Computed values

rhombohedral Sb (+1% biaxial strain in the (11-20) plane, other dimensions held) was studied in HSE12 (remark: without LO-TO splitting), where its highest-frequency Γ mode without LO–TO splitting equals 173 cm⁻¹. Experimentally, unstrained Sb (rhombohedral beta-phase (grey arsenic type), R-3m) has a highest zone-centre phonon of 149.2 cm⁻¹ (Raman spectroscopy).

Mg₂CdS₂Se (Imm2) was studied in PET-OMat-S (machine-learned potential) (remark: without LO-TO splitting), where its highest-frequency Γ mode without LO–TO splitting equals 325 cm⁻¹.

ordered In₀.₅Al₀.₅N (R3̄m) was studied in DFT-PBEsol (remark: without LO-TO splitting), where its highest-frequency Γ mode without LO–TO splitting equals 608 cm⁻¹.

Within DFT-PBEsol, Cd₂CaP₂ (P3̄m1) (remark: without LO-TO splitting) is found to have a highest-frequency Γ mode without LO–TO splitting of 253 cm⁻¹.

Pd₂ScMg₂ (C2/m) was studied in DFT (r2SCAN) (remark: without LO-TO splitting), where its highest-frequency Γ mode without LO–TO splitting equals 280 cm⁻¹.

WSnCaO₆ (P312) was studied in DFT-PBEsol (remark: without LO-TO splitting), where its highest-frequency Γ mode without LO–TO splitting equals 764 cm⁻¹.

Within SevenNet-0 (machine-learned potential), Ag₄HClBr₂ (P2/m) (remark: without LO-TO splitting) is found to have a highest-frequency Γ mode without LO–TO splitting of 1334 cm⁻¹.

Within DFT (r2SCAN), CdP₂ (Pna2₁) (-0.5% uniaxial strain along [010]) (remark: without LO-TO splitting) is found to have a highest-frequency Γ mode without LO–TO splitting of 464 cm⁻¹. Experimentally, unstrained CdP2 (P43212) has a highest zone-centre phonon of 465.7 cm⁻¹ (single crystal, infrared reflectance).

Within rVV10, SbAlSe3 (R3m) (remark: without LO-TO splitting) is found to have a highest-frequency Γ mode without LO–TO splitting of 301 cm⁻¹.

Within HISS, MgCaGe (P6₃/mmc) (remark: without LO-TO splitting) is found to have a highest-frequency Γ mode without LO–TO splitting of 311 cm⁻¹.

SnAgRh₂ (Fm3̄m) was studied in DFT-PBEsol (remark: without LO-TO splitting), where its highest-frequency Γ mode without LO–TO splitting equals 203 cm⁻¹.

Within DFT-PBEsol, Na₂GeMoN₄ (I4̄) (+0.8% uniaxial strain along [001]) (remark: without LO-TO splitting) is found to have a highest-frequency Γ mode without LO–TO splitting of 958 cm⁻¹.

Within DFT (r2SCAN), SnCa₃Se₄ (Cmmm) (remark: without LO-TO splitting) is found to have a highest-frequency Γ mode without LO–TO splitting of 236 cm⁻¹.

Y₂OH₄ (R3̄m) was studied in HSEsol (remark: without LO-TO splitting), where its highest-frequency Γ mode without LO–TO splitting equals 1533 cm⁻¹.

Within N12, IrNb (P4/mmm) (remark: without LO-TO splitting) is found to have a highest-frequency Γ mode without LO–TO splitting of 201 cm⁻¹.

Within HSE12, Sc₂PN (P4/mmm) (at 1.5 GPa) (remark: without LO-TO splitting) is found to have a highest-frequency Γ mode without LO–TO splitting of 461 cm⁻¹.

Within DFT (r2SCAN), Os₃As₂ (P3̄m1) (remark: without LO-TO splitting) is found to have a highest-frequency Γ mode without LO–TO splitting of 276 cm⁻¹.

Al₂GaLu₂N₅ (I4̄m2) was studied in PET-OMAD-S+D3(BJ) (machine-learned potential) (remark: without LO-TO splitting), where its highest-frequency Γ mode without LO–TO splitting equals 714 cm⁻¹.

Within DFT-PBEsol, ordered MgS₀.₈Te₀.₂ (R3m) (remark: without LO-TO splitting) is found to have a highest-frequency Γ mode without LO–TO splitting of 394 cm⁻¹.

Within MACE-MPA-0 (machine-learned potential), BeSrAsH (P3m1) (remark: without LO-TO splitting) is found to have a highest-frequency Γ mode without LO–TO splitting of 1370 cm⁻¹.

Within DFT-PBEsol, KSrMgIn (F-43m) (remark: without LO-TO splitting) is found to have a highest-frequency Γ mode without LO–TO splitting of 150 cm⁻¹.

AlAg₂NaF₆ (R3̄) was studied in DFT-PBEsol (remark: without LO-TO splitting), where its highest-frequency Γ mode without LO–TO splitting equals 557 cm⁻¹.

Fe₃VSe₄ (P4̄3m) was studied in DFT-PBEsol (remark: without LO-TO splitting), where its highest-frequency Γ mode without LO–TO splitting equals 312 cm⁻¹.

Within PET-OMat-S (machine-learned potential), Rh₄Pt₃Ir (R3̄m) (at 1.5 GPa) (remark: without LO-TO splitting) is found to have a highest-frequency Γ mode without LO–TO splitting of 224 cm⁻¹.